At the vdW-DF-cx level, Bi3Sb (R3m) shows a volume of 34 Å³/atom.
At the phonons at Γ and the response to a field (r²SCAN) level, RuSi2 (Cmce, orthorhombic) shows a relative permittivity εr (static, AMSET input) of 34.4 and an effective polar phonon frequency in energy units of 51 meV.
At the r²SCAN+DMFT at 600 K with a fixed double counting level, Co7Ti (Fm-3m, cubic) shows a relative change in resistivity for a tenfold reduction in the assumed scattering rate of 66 %.
At the DD-RSH-CAM level, monticellite (MgCaSiO4) (Pnma, orthorhombic) shows a theoretical smallest vertical gap relative to the band gap Eg, both from DD-RSH-CAM of 0.00 eV.
According to an independent-particle absorption spectrum (r²SCAN+rVV10, shifted to HSE06's gap), chalcopyrite InLiTe2 (I-42d, tetragonal) has a threshold energy hν for an absorption coefficient of 1 per micron of 2.39 eV, a zero-frequency birefringence at the independent-particle level of 0.006, a polarization anisotropy of the absorption onset of 0.08 eV, an index of refraction n(λ → ∞) at the independent-particle level of 2.56, an ε∞ (IPA) of 6.56 and a maximum theoretical power conversion efficiency (PCE) of a solar absorber layer 50 nm thick of 7.7 %.
At the DFT-r2SCAN level, ScTi2N2 (Immm) shows a D_calc of 4.55 g/cm^3, a decomposition energy ΔEd (compound minus competing phases) of 48 meV/atom, an energy of cohesion of 6.29 eV atom⁻¹ and a total density of states (TDOS) at EF of 0.51 per eV per atom.
At the DFT-HSE06 level, Sc2Sr2O5 (Pbam, orthorhombic) (temperature: 300) shows a component of the lattice thermal conductivity tensor along c at room temperature (DFT-HSE06, BTE) of 2.65 W m⁻¹ K⁻¹.
According to DFT-HSE06, Zn7SrO8 (P3m1, trigonal) has a volume of 13 Å³/atom.
At the phonons alone in r²SCAN, at 300 K level, Heusler LiNi2Ge (Fm-3m) shows a mean free path of conduction electrons at room temperature with the r2SCAN meta-GGA of 10.1 nm.
According to DFT-r2SCAN, VTiN2 (R-3m, rhombohedral) has a net magnetic moment μ of 0.0 Bohr magnetons per atom.
At the Boltzmann equation in r²SCAN+rVV10, with Mg's mass set to 112.4 level, MgCd2Te3 (Cc) (temperature: 300, grain: 20, mass of: Mg, mass: 112.4) shows an orientation-averaged phonon thermal conductivity at room temperature from the Boltzmann transport equation using r²SCAN and a modified mass for one element of 4.39 W m⁻¹ K⁻¹, a lattice thermal conductivity along the most conductive direction at room temperature (BTE, r2SCAN, atomic mass of one element changed) of 4.64 W m⁻¹ K⁻¹, a lattice thermal conductivity along the least conductive direction at room temperature (BTE, r2SCAN, one element's atomic mass modified) of 4.24 W m⁻¹ K⁻¹, a lattice thermal conductivity anisotropy κ_max/κ_min at room temperature with one element's mass changed (BTE, r2SCAN) of 1.09, a κ_lat (avg., isotopically pure, 300 K, r2SCAN-BTE, mass of one element modified) of 4.44 W m⁻¹ K⁻¹ and a mean relative phonon linewidth at room temperature (BTE, r2SCAN, one element's mass changed) of 2.20 %.
At the Meep, on r²SCAN+rVV10 with the gap of HSE06 level, Tl4As2O7 (P-3m1) shows a flat-lens zone efficiency η under 633 nm illumination of 40.5 %.
At the DFT-PBEsol level, NiP3 (Im-3, cubic) shows a logarithmically averaged phonon energy ħω_log of 33.8 meV, a clean-limit London penetration depth of 81 nm, a clean-limit coherence length of 216 nm, a spread of SC gap Δ(k) over the FS of 43 % and a λep⟨(ħω)²⟩ of 680 meV².
At the r²SCAN+rVV10 level, Bi3Te2S2 (C2/m) shows a formation enthalpy of -0.2 eV atom⁻¹.
According to DFT-r2SCAN, the (110) facet of RuBi12O20 (I23, cubic) has an ionization energy of 3.8 eV.
At the DFT-r2SCAN level, MoScMgNaO6 (P21, monoclinic) shows a formation enthalpy of -2.7 eV atom⁻¹.
At the DFT-HSE06 level, Bi2O5S (Pc, monoclinic) shows a theoretical lowest direct bandgap of 4.10 eV.
At the DFT-r2SCAN level, Ba2TiSnO6 (Fm-3m) shows a volume of 13 Å³/atom.
According to DFT-r2SCAN, La3Si (Pnma, orthorhombic) (remark: the magnetic order is undecided) has a maximum local magnetic moment of 0.15 μ_B, a net magnetization of 0.09 T, a magnitude of the spin polarization at the Fermi level of 9 % and an energy advantage of parallel spin alignment over the best alternative arrangement of 0.0 meV per magnetic atom.
According to DFT-HSE06, HfHg3Te2Cl6 (P21/c, monoclinic) has a theoretical lowest direct bandgap of 3.98 eV.
At the DFT-r2SCAN level, Al10Co2Th (Cmcm, orthorhombic) shows a formation enthalpy of -0.3 eV atom⁻¹.
According to r²SCAN+rVV10, Bi2Sr2O2Se3 (C2/m, monoclinic) has a net magnetic moment μ of 0.0 Bohr magnetons per atom.
According to DFT-r2SCAN, NbTi4C4 (C2/m, monoclinic) has a bulk resistivity at room temperature of 20 uOhm cm.
According to r²SCAN+rVV10, In4RhPr (Pmma, orthorhombic) has a formation enthalpy of -0.6 eV atom⁻¹.
At the DFT-HSE06 level, K2PdP2 (Cmcm) shows a theoretical lowest direct bandgap of 1.88 eV.
According to DFT-r2SCAN, TbCu4Ga (Cmmm) (remark: 4f moments left out) has a net magnetic moment μ of 0.0 Bohr magnetons per atom.
According to DFT-r2SCAN, RbAg3Al2 (Cmcm) has a net magnetic moment μ of 0.0 Bohr magnetons per atom.
According to HSEsol, ErCsTe2 (P63/mmc, hexagonal) has a D_calc of 6.18 g/cm^3 and a decomposition energy ΔEd (compound minus competing phases) of -76 meV/atom.
According to TASK, YF3 (Pm-3m, cubic) has a theoretical Eg,dir^TASK − Eg,fund^TASK of 0.37 eV.
According to r²SCAN+rVV10, KScH2As2O8 (C2/c) has a D_calc of 3.20 g/cm^3, a decomposition energy ΔEd (compound minus competing phases) of 0 meV/atom and an energy of cohesion of 4.71 eV atom⁻¹.
According to r²SCAN with spin-orbit coupling, CuBC4N4 (P-43m, cubic) has a r2SCAN spin splitting at the valence band maximum of 0.000 meV, a linear spin-splitting coefficient at the valence band maximum (r2SCAN) of 0.03 eV Å, a r2SCAN Rashba fraction of the VBM spin texture of 0.00 %, a CB-edge spin splitting Δc from r2SCAN of 0.000 meV and a r2SCAN VBM valley splitting of 0.000 meV.
According to DFT-HSE06, anatase-type ZrO2 has a volume of 14 Å³/atom. Measurements on ZrO2 (P21/c) find a volume of 11.88 Å³/atom (diffraction).